Simulation summary

We ran HSE03 on a mercury substitutional on gold (Hg(Au)) in RbAu in #221 (1 of 16 replaced) and found that its theoretical widest gap near the Fermi level is 0.212 eV, its theoretical gap between filled and empty levels is 0.000 eV and its largest spin moment on one atom is 0.017 μB.

We ran RPBE on a bismuth substitutional on tellurium (Bi(Te)) in a sheet of HfSeTe (1 of 12 replaced) and found that its theoretical widest gap near the Fermi level is 0.297 eV and its theoretical gap between filled and empty levels is 0.000 eV.

When neutral interstitial lithium (Li(i)) in InGaS3 in #155 (30 atoms per supercell) is calculated with DFT (PBEsol) (remark: doubtful: the k-points may have missed a band edge, or a crossing of bands), the theoretical widest gap near the Fermi level is 0.525 eV and the theoretical gap between filled and empty levels is 0.000 eV. When undoped InGaS3 (P61) is measured, the band gap is 2.73 eV (imaging spectroscopic ellipsometry).

When a 2D sheet of ordered Sb2Se1.5Te1.5 is calculated with DFT-LDA, the theoretical widest gap near the Fermi level is 0.582 eV and the theoretical gap between filled and empty levels is 0.582 eV.

When a gold substitutional on magnesium (Au(Mg)) in B3 MgSe (1 of 27 replaced) is calculated with r²SCANh, the theoretical widest gap near the Fermi level is 2.391 eV, the theoretical gap between filled and empty levels is 0.523 eV, the net spin moment of the cell is 1 μB and the largest spin moment on one atom is 0.277 μB. In the lab, undoped MgSe (zincblende, F-43m) shows a band gap of 4.0 eV.

When a neutral Cd-on-Te antisite in Cd2TeSe in C222 (under -3.6% of biaxial strain in the (110) plane ({100} on the underlying cubic axes), 32-atom cell) is calculated with DFT (PBEsol), the theoretical widest gap near the Fermi level is 0.575 eV and the theoretical gap between filled and empty levels is 0.575 eV.

When a vanadium substitutional on tin in Cd2Sn2GeO8 in #2 (1 of 4 replaced) is calculated with WC, the theoretical widest gap near the Fermi level is 0.990 eV and the theoretical gap between filled and empty levels is 0.000 eV.

When MgCd5S3Se3 in #156 is calculated with PW91, the theoretical widest gap near the Fermi level is 0.795 eV and the theoretical gap between filled and empty levels is 0.795 eV.

When W3MoSe6Te2 in #25 is calculated with HSE06 hybrid DFT, the theoretical widest gap near the Fermi level is 1.252 eV and the theoretical gap between filled and empty levels is 1.252 eV.

We ran DFT-LDA on Cd2ZnS3 in #156 and found that its theoretical widest gap near the Fermi level is 0.903 eV and its theoretical gap between filled and empty levels is 0.903 eV.

We ran DFT (PBE) on a fluorine substitutional on oxygen (F(O)) (site 2 of 2) in orthorhombic perovskite SrZrO3 in #62 (doped with 4.17% fluorine) and found that its theoretical widest gap near the Fermi level is 3.817 eV and its theoretical gap between filled and empty levels is 0.000 eV.

We ran DFT (PBEsol) on a neutral Mg vacancy in β-MgCl2 in P-3m1 (under +1% of biaxial strain in the (0001) plane, 27-atom cell) and found that its theoretical widest gap near the Fermi level is 4.858 eV and its theoretical gap between filled and empty levels is 0.000 eV. In experiments on undoped MgCl2 (R-3m), the band gap is 9.2 eV.

We ran HSE03 on an indium substitutional on zinc (In(Zn)) (site 1 of 2) in CdZn2Te3 in #156 (1 of 8 replaced) (remark: doubtful) and found that its theoretical widest gap near the Fermi level is 0.964 eV, its net spin moment of the cell is 0.000 μB and its largest spin moment on one atom is 0.000 μB.

When the neutral selenium vacancy (V(Se)) (site 4 of 4) in ordered W0.75Mo0.25Se2 in #187 (36 atoms per supercell) is calculated with HSE06@PBE, the theoretical widest gap near the Fermi level is 1.175 eV and the theoretical gap between filled and empty levels is 1.175 eV.

We ran DFT (PBEsol) on ZnSiN2 in R3m (under -1.6% of biaxial strain in the (0001) plane (on the ordered crystal's own axes)) and found that its theoretical widest gap near the Fermi level is 0.703 eV and its theoretical gap between filled and empty levels is 0.703 eV.

When the neutral nitrogen vacancy (V(N)) (site 1 of 4) in ordered In0.75Ga0.25N in #156 (32 atoms per supercell) is calculated with HSEsol, the theoretical widest gap near the Fermi level is 1.404 eV, the theoretical gap between filled and empty levels is 0.000 eV, the net spin moment of the cell is 0.975 μB and the largest spin moment on one atom is 0.095 μB.